MgGeO3 (R3c)
functional: HSE06 hybrid DFT
calculated minimum direct energy gap: 4.71 eV
experimental value: MgGeO3 (Pbca): optical gap = 5.68 eV (polycrystal, 295 K, diffuse reflectance)

Sb2S3 (Pnma, no. 62)
functional: HSE06 hybrid DFT
calculated bandgap energy: 1.8 eV
experimental value: Sb2S3 (antimonite, Pnma): band gap = 1.7 eV